Crystal  Symmetry  Case  Theory  Remark  Result  experimental value
monoclinic C₇H₅P  Pc, monoclinic  +1% uniaxial strain parallel to [010]  rMS-RPBEl  doubtful: the cell may not be fully relaxed  computed smallest direct gap 3.495 eV  -
C18H12  C2/c  at 1 GPa  rVV10  -  volume 8.7 Å³/atom  C18H12 (C2/c) at ambient pressure: volume = 9.49 Å³/atom (125 K, diffraction)
tetragonal intermetallic FeCo₂Rh  I4̄m2, tetragonal  -  r²SCAN  doubtful  orbital moment of the most magnetic element 0.058 μB  -
rhombohedral Ba2 Bi1 O6 Sb1  R3̄, rhombohedral  -1% equibiaxial strain in (0001)  HSE  -  computed smallest direct gap 4.025 eV; median energy of the optical transitions 9.173 eV; energy relative to the unstrained cell 2.392 meV/atom; mean in-plane stress, positive in tension -2.238 GPa  -